According to rev-vdW-DF2, intermetallic LaCuGa₂ (Cmmm) (at 9 GPa) has a volume of 19 Å3/atom.
At the r²SCAN level, β′-AgZn (Pm3̄m) shows a volume of 16 Å3/atom. When it is measured, the volume is 15.72 Å³/atom (diffraction).